| Formula | Space group | System | Theory | Calculated energy gap [eV] | measured |
|---|---|---|---|---|---|
| TiSn3O8 | C222 | - | r²SCAN | 2.92 | - |
| InScAlN3 | P3m1 | - | GGA-PBE | 1.67 | - |
| vacancy-ordered double perovskite Rb2PtCl6 | Fm-3m | - | WC | 1.82 | - |
| InTe (indium monotelluride) | Fm-3m | - | r2SCAN+D3(BJ)-ATM+SOC | 0.00 | InTe (I4/mcm): band gap 0.22 eV (polycrystal, optical absorption) |
| GeSiO4 | P21 | on the lattice of SnSiO4 | HSE06@PBE | 5.81 | - |
| aluminum scandium nitride (AlSc2N3) | Immm | +1% axial strain along [001] at fixed cross-section | GGA-PBE | 0.48 | - |
| rhombohedral barium titanate | R3m | uniaxially strained by -2% along [0001] | HSE | 3.85 | unstrained BaTiO3 (P4mm): band gap 3.1 eV (bulk) |
| GaTe (gallium telluride) | - | sheet, in-plane strain: -2.4%, biaxial | HSE06@PBE | 2.10 | - |
| Hf3S5Se | P3m1 | - | GW (G0W0 from PBE) | 1.22 | Hf3S5Se (alloy, P-3m1): band gap 1.73 eV (300 K, optical absorption edge) |
| Mo2S2SeTe | P3m1 | -1% (0001) biaxial strain | GW (G0W0 from PBE) | 0.83 | - |
| indium silver oxide (In3Ag5O4) | C2/m | at a pressure of 5 GPa | r²SCAN | 0.00 | - |
| Cu-Rh compound Cu3Rh | R-3m | - | LDA | 0.00 | - |